Compound  Symmetry  System  Method  Remark  Result  measured
C3Mo2W  P-6m2, #187  -  PET-OMat-S (machine-learned potential)  without LO-TO splitting  highest-frequency Γ mode without LO–TO splitting 711 1/cm  -
CrB-type CaSi  Cmcm  -  optB88-vdW  doubtful: it includes the strain energy of another functional's geometry  ΔEf -0.59 eV per atom  formation enthalpy = -99.21 kJ/mol (powder, 298 K, Knudsen effusion mass spectrometry and microbalance)
NbSe3TeW  P3m1, #156  neutral Nb on the Te site (Nb_Te), 24-site supercell  PBE+D3(BJ)  -  N(E) within ~0.4 eV of EF 0.302 states/eV per atom  -
O5SnW  Pm, #6  -  HSE06@PBE  -  theoretical energy gap 2.36 eV  -
ZrTiO4  P21/m  -  PBEsol  -  average distance between Zr and its 5 nearest neighbours 2.033 Å  -
ordered Al0.5Ga0.5P0.75As0.25  Amm2, #38  -  PBEsol  -  ΔEf -0.45 eV per atom  -
(010) GST225 surface  Cm, #8  slab thickness = 6.0 Å  optB88-vdW  -  E_vac − E_VBM 4.57 eV  -
ordered Sc0.5Ga0.5N  R-3m, #166  Cd replacing Sc (Cd_Sc), 1 out of 7  PBEsol  -  cell parameter a 3.108 Å; lattice parameter c 14.91 Å; average distance from the dopant site to its 6 nearest neighbors 2.300 Å; relative change in volume per atom 1.265 %  -
(10-10) hcp hafnium metal surface  P6_3/mmc, #194  slab thickness = 13.7 Å  r²SCAN  doubtful: it includes the strain energy of another functional's geometry  surface energy σ 2.11 J/m2  -
β-divanadium nitride  -  neutral interstitial B atom (B_i), nitrogen-rich, 27 atoms/cell  PBEsol  -  defect formation enthalpy ΔHf 1.19 eV  -
(100) AgAs2CuS2 surface  Pmn2_1, #31  slab thickness = 7.8 Å  PBE  -  ⟨dNN⟩ 2.303 Å; film thickness t from the outermost nuclear positions 6.364 Å; shortest interatomic distance 2.231 Å  -
zirconium(IV) molybdate  -  isolated sheet  LAK  -  E_vac − E_VBM 9.20 eV  -
CHfNW  P3m1, #156  S replacing N (S_N), 25% S doping  PBE  -  N(E) within ~0.4 eV of EF 0.347 states/eV per atom  -
C5Nb3W3  Cm, #8  -  PET-MAD-S 1.6 (machine-learned potential)  -  polycrystalline shear modulus in the Voigt-Reuss-Hill approximation 121.9 GPa; E_VRH 260.7 GPa; Poisson's ratio (Voigt–Reuss–Hill average) 0.070  -
cubic spinel trigermanium tetranitride  -  -  PBE  -  cell parameter a 8.314 Å  a = 8.213 Å (powder, X-ray diffraction)
Rh2Sn  Pnma, #62  -  PBEsol  -  cell parameter a 5.513 Å; lattice constant b 4.203 Å; lattice parameter c 8.020 Å  a = 5.52, b = 4.221, c = 8.209 Å (diffraction, on the paper's own axes)
platinum disulphide  P-3m1, #164  isolated sheet, number of layers: 4  LDA  -  E_vac − E_VBM 5.53 eV  -
ordered Sn0.5Ge0.5Se  Pmn2_1, #31  -  r2SCAN+rVV10  -  theoretical energy gap 0.75 eV  -
P2S3Y4  P-43m, #215  -  PET-MAD-S 1.6 (machine-learned potential)  -  polycrystalline shear modulus in the Voigt-Reuss-Hill approximation 12.46 GPa; E_VRH 34.72 GPa; elastic modulus C11 91.71 GPa; elastic modulus C12 35.71 GPa; elastic modulus C44 6.74 GPa; highest Γ-point phonon frequency of the simulation cell 382.2 1/cm  -
BiSb3Se4Te2  Pm  -  SevenNet-l3i5+D3(BJ) (machine-learned potential)  -  polycrystalline shear modulus in the Voigt-Reuss-Hill approximation 16.71 GPa; E_VRH 43.61 GPa; Poisson's ratio (Voigt–Reuss–Hill average) 0.305  -
NbMo2  Fmmm  -  WC  -  N(E) within ~0.2 eV of EF 0.536 states/eV per atom; mean Fermi speed 7.838 10⁵ m/s  -
ordered Zr0.5Ti0.5N  Cmmm, #65  neutral Ti vacancy (V_Ti) (site 2 of 2), 32-site supercell  LDA  -  N(E) within ~0.4 eV of EF 0.357 states/eV per atom  -
Cs4TeSe5  Cm  -  PBE  -  electron band mass 0.55 m_e  -
IrZr2  I4/mcm, #140  Ag replacing Ir (Ag_Ir), 1 out of 8  r²SCAN  -  cell parameter a 6.550 Å; lattice parameter c 5.707 Å; average distance from the dopant site to its 10 nearest neighbors 2.875 Å; relative change in volume per atom -0.030 %  -
Pd2GeSi  Pmn21  (100) surface, 6.9 Å film  PBE  doubtful: it includes the strain energy of another functional's geometry  surface energy σ 1.21 J/m2  -
tetragonal BaO2  I4/mmm  (110) surface, 8.0 Å film  r²SCAN  doubtful: the cell, or its vacuum, may be too small for this result  theoretical Eg (direct) 2.953 eV  -
delta′-dititanium nitride  -  P replacing N (P_N), 1 out of 10  PET-OMat-S (machine-learned potential)  -  energy of substitution 3.30 eV  -
(001) B1 manganous oxide surface  -  slab thickness = 17.4 Å  WC  not the ground state  N(E) within ~0.2 eV of EF 0.483 states/eV per atom; electron spin polarization in an energy window around EF 24.34 %; maximum site-projected spin moment 4.161 μB  -
ordered Na0.5Li0.5H2N  Fdd2, #43  -  r²SCAN  -  ΔEf -0.47 eV per atom  -
RuTe2  Pa-3  (001) surface, 9.6 Å film  PBEsol  -  surface energy σ 1.05 J/m2  -
ordered Hf0.5Zr0.5Br4  P2, #3  -  PBE+D3(BJ)  -  volumetric mass density 4.689 g/cm³; ⟨dNN⟩ 2.544 Å; cell parameter a 6.521 Å; lattice constant b 7.797 Å; lattice parameter c 6.675 Å; conventional unit cell angle β 108.5 deg  -
Ge3C  P3m1  (11-20) surface, 5.4 Å film  PBE  -  N(E) within ~0.2 eV of EF 0.633 states/eV per atom  -